In2AlSb3 [C2221] by LDA (remark: doubtful: the gap is so narrow that the bands may be crossed or inverted) -> calculated electronic band gap 0.07 eV
HfTiO$_4$ [I$\bar{4}$m2] by PBE -> calculated electronic band gap 2.22 eV; vs experiment: HfTiO4 (orthorhombic, Pbcn): optical gap 3.42 eV (film, as deposited, indirect allowed transition, XPS Hf:Ti 0.48:0.52, optical absorption)
Ti$_2$ZnN$_2$ [P4mm] by RPBE -> calculated electronic band gap 0.00 eV
MgCoTi2O6 [R3], +1.2% uniaxial strain along [1-100] by LDA+U -> calculated electronic band gap 2.58 eV
HfSnSi$_2$O$_8$ [I$\bar{4}$m2], -1.5% biaxial strain in the (001) plane by PBE0@PBE -> calculated electronic band gap 5.73 eV
AlBN$_2$ [P3m1] by PBE0 -> calculated electronic band gap 6.29 eV
Re$_2$AlB$_2$ [Cmmm] by SCAN -> calculated electronic band gap 0.00 eV
HfSnSe$_4$ [P$\bar{3}$m1], at 1.5 GPa by PBE+D3(BJ) (remark: doubtful: the gap is so narrow that the bands may be crossed or inverted) -> calculated electronic band gap 0.08 eV
NbMoCu6 [P-6m2], at 8 GPa by WC -> calculated electronic band gap 0.00 eV
Mn$_2$SnTiO$_6$ [R3] by HSE06 -> calculated electronic band gap 2.84 eV
YNbO$_4$ [P2$_1$/c], +2.4% biaxial strain in the (001) plane by PBE0@PBE -> calculated electronic band gap 4.85 eV; vs experiment: unstrained YNbO4 (C2/c): optical gap 4.4 eV (luminescence excitation spectrum)
beta-tridymite SiO$_2$ [P6$_3$/mmc], -3% uniaxial strain along [1-100] by HSE06 -> calculated electronic band gap 7.07 eV; vs experiment: unstrained SiO2 (amorphous, fused silica): band gap 8.9 eV
2H-SnS2 [P-3m1] by LDA -> calculated electronic band gap 1.03 eV; vs experiment: band gap 2.22 eV (CdI2 type, single crystal, 300 K, indirect, allowed transitions, optical absorption)
Ta$_4$SeTe, 2D slab by HSEsol -> calculated electronic band gap 0.00 eV
ZnCo2Se4 [Fd-3m] by PBE -> calculated electronic band gap 0.18 eV
Ti$_5$CoSb$_2$ [I4/mcm], +3% biaxial strain in the (100) plane by r2SCAN+rVV10 -> calculated electronic band gap 0.00 eV
hexagonal diamond Si [P6$_3$/mmc], -2.25% biaxial strain in the (0001) plane by GW (G₀W₀@LDA) -> calculated electronic band gap 1.01 eV; vs experiment: unstrained Si (4-layer polytype, P63/mmc): band gap 1.2 eV (optical transmission)
La$_4$Y$_2$O$_9$ [C2/m], +3% biaxial strain in the (001) plane by LAK -> calculated electronic band gap 4.37 eV
lanarkite (Pb$_2$SO$_5$) by r2SCAN -> calculated electronic band gap 3.61 eV
rhombohedral LaAlO3 [R-3c] by HSE06@PBE -> calculated electronic band gap 5.94 eV; vs experiment: band gap 5.5 eV (rhombohedral perovskite, single crystal, 300 K, VUV optical absorption)
PbSi$_5$N$_8$ [Pm] by HSE06@PBE -> calculated electronic band gap 2.79 eV
Ge$_7$Si [Cm] by PBEsol -> calculated electronic band gap 0.19 eV
In$_4$GaAs$_2$Sb$_3$ [Cm], -0.75% biaxial strain in the (100) plane by LDA -> calculated electronic band gap 0.00 eV
Au2MgInSn [P-6m2] by PBEsol -> calculated electronic band gap 0.00 eV
CaGa$_2$P$_2$ [P6$_3$/mmc], +2.4% biaxial strain in the (0001) plane, other dimensions held by r2SCAN+D4 -> calculated electronic band gap 0.37 eV
GaAlSb2 [R3m], +3.38% shear strain between [1-100] and [11-20] by PBE0@PBE -> calculated electronic band gap 1.36 eV
Ca2ScNbO6 [P4/mmm] by PBE0 -> calculated electronic band gap 3.24 eV
Fe$_2$PtPd [Cmmm], at 6 GPa by LDA -> calculated electronic band gap 0.00 eV
BaYAs [I4/mmm] by rSCAN -> calculated electronic band gap 0.00 eV
InAlN2 [P3m1], +1% biaxial strain in the (0001) plane by GW (G₀W₀@PBE) -> calculated electronic band gap 1.73 eV; vs experiment: Al0.5In0.5N (alloy, wurtzite, P63mc): optical gap 2.56 eV (film, sputtered on sapphire, degenerate n-type 10^20-10^21 cm-3, Burstein-Moss shifted)
Al$_6$PAs$_5$ [P3m1] by HSE06@PBE -> calculated electronic band gap 2.31 eV
CeLaCo$_2$Si$_2$ [P4mm], -0.5% biaxial strain in the (001) plane by PBEsol -> calculated electronic band gap 0.00 eV